{"compound": "monoclinic NaBaFe2F9", "space_group": "P2_1/c, No. 14", "method": "r2SCAN+U and HSE06", "static dielectric constant": 11.7}
{"compound": "orthorhombic Li2SrTa2O7", "space_group": "Cmcm, No. 63", "method": "r²SCAN", "static dielectric constant": 48.3, "experimental value": "static permittivity 24.2 (powder, microwave dielectric measurement)"}
{"compound": "Ba3In2O5Se", "space_group": "P4/mmm", "method": "r²SCAN", "static dielectric constant": 32.1}
{"compound": "MgInCrO4", "space_group": "P4122", "method": "r2SCAN+U and HSE06", "static dielectric constant": 9.6}
{"compound": "orthorhombic LiV2O5", "space_group": "Pmn2_1, No. 31", "method": "r2SCAN+U and HSE06", "static dielectric constant": 11.7}
{"compound": "monoclinic CaCuP2O7", "space_group": "P2_1/c, No. 14", "method": "r2SCAN and HSE06", "static dielectric constant": 7.7, "experimental value": "static permittivity 9.8 (monoclinic, ceramic, LCR meter)"}
{"compound": "monoclinic CrSbS4", "space_group": "C2/m, No. 12", "method": "r2SCAN+rVV10 and PBEsol+U", "static dielectric constant": 14.4}
{"compound": "monoclinic Mn2Hf3S8", "space_group": "C2/m, No. 12", "method": "r2SCAN and PBEsol+U", "static dielectric constant": 24.3}
{"compound": "cubic rubidium hexafluoromanganate(IV)", "space_group": "Fm-3m, No. 225", "method": "r2SCAN+U and HSE06", "static dielectric constant": 4.9}
{"compound": "triclinic CaGe2O5", "space_group": "P-1, No. 2", "method": "r²SCAN", "static dielectric constant": 11.3, "experimental value": "CaGe2O5 (phase not stated): static permittivity 10.9 (ceramic, at 10 GHz)"}
{"compound": "tetragonal iron oxyfluoride", "space_group": "P4_2/m, No. 84", "method": "r2SCAN+U and HSE06", "static dielectric constant": 13.3}
{"compound": "monoclinic La2Te4O11", "space_group": "C2/c, No. 15", "method": "r²SCAN", "static dielectric constant": 21.0}
{"compound": "tetragonal AgHg2GaS4", "space_group": "I-42m, No. 121", "method": "r²SCAN", "static dielectric constant": 17.6}
{"compound": "tetragonal HgZnS2", "space_group": "I-42d, No. 122", "method": "r²SCAN", "static dielectric constant": 14.6}
{"compound": "hexagonal La3(TeO6)(BO3)", "space_group": "P6_3, No. 173", "method": "r²SCAN", "static dielectric constant": 13.7}
{"compound": "rhombohedral silver bismuth sulfide", "space_group": "R-3m, No. 166", "method": "r²SCAN", "static dielectric constant": 88.3}